Calculated properties

Crystal	Space group	Case	Functional	Remark	Result	lab value
In3Ga3S2Te4	Cm	2D sheet, thickness of 2 layers	rVV10	-	electron affinity 4.49 eV	-
(0 1 0) BaPbHgO2Br2 surface	Cm	10.3 Å slab	r²SCAN+rVV10	-	surface energy 0.50 J/m2	-
magnesium nitride	Ia-3	selenium substituting for magnesium (Se_Mg), sublattice concentration 1/24	HSE06	-	lattice constant a 9.968 Å; mean distance from the doped site to its 4 nearest neighbours 2.266 Å; change in volume per atom 1.452 %	-
strontium bismuth oxide SrBi2O4	C2/m	yttrium substituting for strontium (Y_Sr), sublattice concentration 1/4	r²SCAN+D3(BJ)	-	lattice constant a 19.14 Å; lattice constant b 4.258 Å; lattice constant c 6.283 Å; mean distance from the doped site to its 7 nearest neighbours 2.378 Å; change in volume per atom 0.750 %	-
Ni2Si	P-62m	-	PBEsol	-	energy of formation -0.62 eV/atom	Ni2Si (Pnma): formation enthalpy = -141 kJ/mol, or -0.486 eV/atom (thermochemical value of Oelsen and Samson-Himmelstjerna)
Heusler Co2MnGa	Fm-3m	iron substituting for cobalt (Fe_Co), sublattice concentration 1/16	PBEsol	doubtful	substitution energy 0.33 eV	-
magnesium copper phosphide MgCuP	P-62m	(10-10) slab, 5.4 Å slab	PBEsol	-	calculated band gap 0.00 eV	-
SnB2O3F2	P31m	aluminum substituting for tin (Al_Sn), sublattice concentration 1/8	r²SCAN+rVV10	-	substitution energy -0.30 eV	-
MnP-type palladium monosilicide	-	indium substituting for silicon (In_Si), sublattice concentration 1/16	PBEsol+DMFT	-	largest lasting moment of a d shell in the paramagnet 0.016 μB; largest instantaneous moment of a d shell 0.777 μB	-
yttrium hafnium phosphide Y2HfP3	I4/mmm	(1 1 0) slab, 13.6 Å slab	rMS-RPBEl	doubtful: it includes the strain energy of another functional's geometry	surface energy 0.58 J/m2	-
samarium scandium silicide SmScSi	I4/mmm	(0 0 1) slab, 7.8 Å slab	PBEsol	-	density of states within about 0.2 eV of the Fermi level 3.666 states/eV per atom; spin polarisation near the Fermi level 89.90 %; largest spin moment on one atom 5.667 μB	-
Fe7Pt3Ni2	P2/m	neutral Fe vacancy (site 2 of 5), 24-atom cell, from the pure elements	PBEsol	-	defect formation energy 1.69 eV	-
manganese nitride Mn8N	Fm-3m	-	PET-OMat-S (machine-learned potential)	-	volume 10.6 Å³/atom	-
Y-Cu-Zn compound YCu11Zn	P-1	neutral boron in an interstitial position (B_i), 26 atoms/cell	r²SCAN+SOC	-	density of states within about 0.4 eV of the Fermi level 0.391 states/eV per atom	-
Ba-Pt-Al compound BaPt2Al2	I4/mmm	(1 0 1) slab, 8.0 Å slab	r2SCAN	doubtful	density of states within about 0.2 eV of the Fermi level 0.635 states/eV per atom	-
Sn3Bi6Sb2As	C2/m	-	MACE-MPA-0 (machine-learned potential)	-	bulk modulus 45 GPa	-
hafnium zirconium niobium nitride Hf2ZrNbN4	I-4m2	(1 0 0) slab, 11.2 Å slab	HSE06	doubtful: it includes the strain energy of another functional's geometry	surface energy 1.46 J/m2	-
zirconium tin selenide ZrSn2Se6	R-3	2D sheet, layer number N = 1	r²SCAN+D3(BJ)	-	cleavage energy 0.30 J/m2	-
Ag2In4BiSbTe4	C222	-	r²SCAN+SOC	-	volume 35.1 Å³/atom	-
Ba-Au-In compound BaAu4In6	P-6m2	neutral hydrogen in an interstitial position (H_i), 33-atom supercell, referenced to the pure elements	PBEsol	-	defect formation energy 0.46 eV	-
Ge3SeTe2	P3m1	-	LAK	-	mean electron mass 0.20 m_e	-
hafnium molybdenum chromium nitride HfMo2CrN4	Pm	neutral nitrogen vacancy (V_N) (site 4 of 8), 32 atoms/cell	BEEF-vdW	-	density of states within about 0.4 eV of the Fermi level 0.398 states/eV per atom; spin polarisation near the Fermi level -0.14 %; net spin moment of the cell 0.148 μB; largest spin moment on one atom 2.294 μB	-
Ti3Ir2CoGa2Al	Amm2	-	r2SCAN	-	density of states within about 0.4 eV of the Fermi level 0.458 states/eV per atom; spin polarisation near the Fermi level 10.60 %; largest spin moment on one atom 0.656 μB	-
ZnSe	Fm-3m	-	PBEsol	-	reflectance at 589 nm 32.31 %; refractive index at 589 nm 3.610; extinction coefficient at 589 nm 0.285; refractive index at 193 nm 1.054; extinction coefficient at 193 nm 2.087	ZnSe (phase not stated): refractive index = 2.66 (single crystal, at 550 nm, cubic)